Simulation summary

In the lab, WC (P-6m2) shows a volume of 10.32 Å³/atom (diffraction). OFR2 gives hexagonal WC a mean atomic volume of 10.4 Å³ per atom.
HSE06 predicts that EuIr<sub>2</sub>Si<sub>2</sub> in I4/mmm has a formation energy of -1.04 eV/atom.
When CuI (F-43m) is measured, the zone-centre TO phonon is 128 cm⁻¹ (zinc blende, 190 K, Raman). r2SCAN+rVV10 gives γ-CuI in F-43m a zone-center TO phonon frequency of 138 cm-1.
When TlHgCl3 (Pnma) is measured, a = 9.16, b = 4.355, c = 14.04 Å (powder X-ray diffraction, on the paper's own axes). r2SCAN+rVV10 gives TlHgCl3 in Pnma a cell parameter a of 8.911 Å, a length of lattice vector b of 4.275 Å and a cell length c of 14.072 Å.
Experimentally, FeGe (P213) has a volume of 12.89 Å³/atom (diffraction). revPBE+D3 gives B20 FeGe a mean atomic volume of 12.1 Å³ per atom.
In experiments on Ca2MgSi2O7 (P-421m), the bulk modulus is 99 GPa (powder, synchrotron X-ray diffraction below about 1.7 GPa). r2SCAN gives Ca<sub>2</sub>MgSi<sub>2</sub>O<sub>7</sub> in P-42<sub>1</sub>m a B<sub>0</sub> of 98 GPa.
In the lab, MgSiO3 (enstatite, Pbca) shows a band gap of 8.8 eV (300 K, normal-incidence specular reflectance). r2SCANh gives ilmenite-type MgSiO<sub>3</sub> a calculated bandgap of 8.16 eV.
In the lab, PbBr2 (Pnma) shows a = 8.059, b = 4.732, c = 9.54 Å (diffraction, on the paper's own axes). PBEsol gives cotunnite-type PbBr<sub>2</sub> a cell parameter a of 7.955 Å, a length of lattice vector b of 4.679 Å and a cell length c of 9.612 Å.
Experimentally, CsI (Pm-3m) has a zone-centre LO phonon of 85 cm⁻¹ (CsCl type, infrared reflectivity oscillator fit). HSEsol gives CsCl-type CsI in Pm-3m a highest zone-centre mode frequency (LO/TO splitting included) of 86.3 cm-1 and an ω<sub>LO</sub>(q → 0) of 86.3 cm-1.
In the lab, FeWO4 (P2/c) shows a formation enthalpy of -1155 kJ/mol (298 K). BEEF-vdW predicts that ferberite (FeWO<sub>4</sub>) in P2/c has a formation energy of -1.80 eV/atom.
In the lab, Bi4Ge3O12 (I-43d) shows a C11 of 115.8 GPa (single crystal, 298 K) and a C12 of 27 GPa (single crystal, 298 K). RPBE predicts that Bi<sub>4</sub>Ge<sub>3</sub>O<sub>12</sub> in I-43d has a polycrystalline shear modulus G of 34.5 GPa, an isotropic Young's modulus of 76.8 GPa, a polycrystalline Poisson's ratio ν of 0.115, a c<sub>11</sub> of 78.8 GPa, a c<sub>12</sub> of 10.5 GPa and a c<sub>13</sub> of 10.5 GPa.
In the lab, BiFeO3 (R3c) shows a = 5.58, c = 13.857 Å (powder X-ray diffraction). r2SCAN+D3 gives rhombohedral BiFeO<sub>3</sub> in R3c a cell parameter a of 5.561 Å and a cell length c of 13.768 Å.